Computed values

We ran DFT-HSE06 on ε-Ti2N and found that its near-Fermi-level density of states (DOS, window half-width ≈ 0.2 eV) is 0.315 states/eV per atom.
We ran DFT-PBEsol on In5Sb3Se3 in #25 and found that its lowest zone-center optical phonon frequency (negative if imaginary) is 25.08 cm^-1.
We ran DFT-PBEsol on Be2SnSiAs4 in #82 and found that its electron effective mass m* is 0.29 m_0.
When intermetallic MoIr5 in #65 (at 8 GPa) is calculated with HSE12s, the average volume per atom is 13.8 Å^3/atom.
When stannite-type Cu2HgSnTe4 is calculated with PBE0, the calculated electronic band gap is 1.01 eV.
When BeZnGe2As4 in #82 (+4.5% shear strain between [100] and [001]) is calculated with DFT-PBEsol (remark: without LO-TO splitting), the highest Γ-point phonon frequency is 525 cm^-1.
We ran WC on the gallium tantalum oxide GaTaO4 in #216 and found that its K0 is 91 GPa.
We ran AM05 on the rubidium zinc hydride Rb2ZnH4 in #139 and found that its G_VRH is 13.61 GPa, its Young's modulus E in the Hill approximation is 32.35 GPa, its elastic constant C11 is 35.37 GPa, its elastic constant C12 is 11.37 GPa and its elastic constant C13 is 9.66 GPa.
We ran vdW-DF-cx on the cesium vanadium selenide CsVSe2 in #15 and found that its total magnetic moment per atom is 0.14 Bohr magnetons per atom.
When the calcium bismuth sulfide CaBi2S4 in #166 is calculated with rev-vdW-DF2, the directionally averaged hole effective mass (harmonic mean) is 0.579 m_0, the G_VRH is 23.70 GPa, the Young's modulus E in the Hill approximation is 58.50 GPa, the elastic constant C11 is 92.26 GPa and the elastic constant C12 is 25.52 GPa.
We ran DFT (LDA) on ordered AlAs0.8Sb0.2 in #44 (on the lattice of Ga5As4Sb) and found that its calculated Eg^dir is 0.886 eV.
We ran DFT-r2SCAN on SrCaLa2Au in P4/mmm (on the lattice of SrCaLa2Rh) and found that its near-Fermi-level density of states (DOS, window half-width ≈ 0.2 eV) is 1.306 states/eV per atom, its Drude ħω_p (rms average over x, y and z) is 3.055 eV, its basal-plane Drude plasma energy ħω_p is 3.147 eV, its Drude plasma frequency for light polarized along c is 2.861 eV, its bulk resistivity × MFP, directional mean is 18.68 10⁻¹⁶ Ω m² and its resistivity–mean free path product in the basal plane is 18.47 10⁻¹⁶ Ω m².
When Hf6Ag5Au in Cmm2 is calculated with DFT-PBEsol, the Debye temperature ΘD from the average sound velocity is 264.6 K.
We ran DFT-HSE06 on intermetallic Pt4Ag6LiAu in #139 and found that its calculated electronic band gap is 0.00 eV.
We ran rVV10+SOC on intermetallic NiPt4 in #12 and found that its near-Fermi-level density of states (DOS, window half-width ≈ 0.4 eV) is 1.376 states/eV per atom, its maximum atom-resolved spin moment is 0.683 μ_B and its maximum absolute local orbital moment is 0.059 μ_B.
We ran rVV10 on the aluminum nitride Al2N in #166 and found that its lowest zone-center optical phonon frequency (negative if imaginary) is 81.27 cm^-1.
We ran HSE03 on intermetallic AlLa in #221 and found that its near-Fermi-level density of states (DOS, window half-width ≈ 0.2 eV) is 0.253 states/eV per atom and its ⟨vF⟩ is 5.960 10⁵ m/s.
When B19 TiPd in #51 is calculated with DFT-r2SCAN, the ΔEf is -0.55 eV/atom.
When B33 HfNi in Cmcm is calculated with PBEsol+DMFT, the largest screened d-shell local moment in the paramagnetic phase is 0.000 μ_B, the largest instantaneous d-shell magnetic moment is 1.050 μ_B and the mass enhancement m*/m is 1.063.
We ran DFT-r2SCAN on Sr2Sc2O2S3 in C2/m and found that its calculated Eg^dir is 2.524 eV.
When BAl4Sb5 in #82 is calculated with DFT (LDA), the average volume per atom is 26.2 Å^3/atom.
We ran EAM (force field) on Ta8Al in I4/mmm (-1% biaxial strain in the (001) plane) and found that its average volume per atom is 18.0 Å^3/atom.
When Pb4Cd2Se5Te in #164 is calculated with MACE-MPA-0 (machine-learned potential), the lowest zone-center optical phonon frequency (negative if imaginary) is 14.65 cm^-1.
We ran DFT-r2SCAN on the lutetium aluminum oxide LuAlO3 in #161 and found that its ΔEf is -3.56 eV/atom.
We ran DFT-PBEsol on the zinc lead fluoride ZnPbF6 in #148 and found that its average volume per atom is 14.3 Å^3/atom. Experiment gives ZnPbF6 (R-3) a volume of 13.86 Å³/atom (diffraction).
We ran DFT-HSE06 on Al7P6As in R3m and found that its calculated electronic band gap is 1.96 eV.
When CaNiCuSi2 in I-4m2 is calculated with MACE-MPA-0 (machine-learned potential), the G_VRH is 51.86 GPa, the Young's modulus E in the Hill approximation is 131.8 GPa, the elastic constant C11 is 171.2 GPa, the elastic constant C12 is 32.94 GPa, the elastic constant C13 is 75.48 GPa and the elastic constant C33 is 155.8 GPa.
When the lutetium molybdenum oxide Lu3MoO6 in #148 is calculated with DFT-r2SCAN (remark: doubtful: the run may have ended in a false, metastable or unconverged electronic or spin state), the total magnetic moment per atom is 0.03 Bohr magnetons per atom.
We ran DFT-HSE06 on intermetallic Mn2PtPd in #123 (remark: not the ground state) and found that its lowest zone-center optical phonon frequency (negative if imaginary) is 114.0 cm^-1.
When chalcopyrite MgSiAs2 in I-42d (at 2 GPa) is calculated with DFT-PBEsol (remark: doubtful), the low-frequency dielectric constant is 12.3.
We ran PET-OMat-S (machine-learned potential) on intermetallic BaEu4Y in #123 and found that its ΔEf is 0.05 eV/atom.
When Sc2InGaN4 in Cmmm is calculated with DFT-r2SCAN (remark: without LO-TO splitting), the highest Γ-point phonon frequency is 647 cm^-1.